First-principles data

1. (10-2) Ga2Zn3Se6 surface (No. 5): r²SCAN+rVV10 VBM depth below vacuum 5.86 eV
2. titanite-type TaAlCaO5: PBEsol volumetric mass density 5.43 g/cc
3. Al5Co6Fe (No. 164): r2SCAN volume per atom 11.3 Å³ per atom
4. Pt24MgCa7O48 (No. 65): r2SCAN K_0 208 GPa
5. RuMn3 (No. 63): r2SCAN volume per atom 13.9 Å³ per atom
6. TlPaO3 (Pm-3m): r²SCAN, averaged at 300 K, over all directions average hole effective mass 0.70 m₀
7. Be2Nb3B2 (No. 71): PBEsol volume per atom 11.2 Å³ per atom
8. Al2CuAgO4 (No. 187): r²SCAN+rVV10 net spin moment 0.00 Bohr magnetons per atom
9. BeGeN2 (Pna21): r2SCAN ε_elec from r2SCAN 4.94
10. calcium ferrite-type Al2CaO4 (No. 62), V_{Ca} defect: the study of a defect (r²SCAN, against HSE06's band edges, with one trapped carrier's self-interaction removed) E_form (mid-gap Fermi level, growth conditions favoring the defect) -1.46 eV
11. Sn12BeBa7O32 (No. 8): r²SCANh formation energy from the elements -2.23 eV atom⁻¹
12. Ni4SiP (No. 62): HSE06 calculated bandgap 0.00 eV
13. ZrZnN2 (No. 122): r2SCAN volumetric mass density 5.61 g/cc, cohesive energy of the solid 5.21 eV atom⁻¹
14. TiCoO3 (No. 155): r2SCAN K_0 198 GPa
15. Y3GaO6 (R-3): r²SCAN+rVV10 formation energy from the elements -3.46 eV atom⁻¹
16. Nb2HfC2 (No. 71): r2SCAN net spin moment 0.00 Bohr magnetons per atom
17. hematite (Fe2O3), (01-12) surface: r²SCAN+U+rVV10 VBM depth below vacuum 6.10 eV; vs observed: Fe2O3 (hematite (alpha, corundum type), R-3c): ionisation energy 6.6 eV (film, photoelectron spectroscopy)
18. MoV7Sr16O32 (No. 12): HSEsol volumetric mass density 5.44 g/cc, ΔE vs. competing phases 4 meV per atom
19. V7NiBa24O40 (No. 119): r²SCAN+U volumetric mass density 5.76 g/cc
20. CrCaP2O7 (No. 2): HSE06 calculated bandgap 4.60 eV
21. In3SbSe2 (No. 139): r²SCAN+rVV10 surface energy for the energetically favored orientation and termination 0.42 J/m2, Φ (lowest-energy face, lowest-energy termination) 4.24 eV
22. Nd5Ir2O12 (C2/m): r2SCAN K_0 153 GPa
23. Sc2Si2O7 (No. 2): r2SCAN K_0 95 GPa
24. In16Zn7AgO32 (No. 215): r²SCANh (remark: the magnetic order is undecided) net spin moment 0.02 Bohr magnetons per atom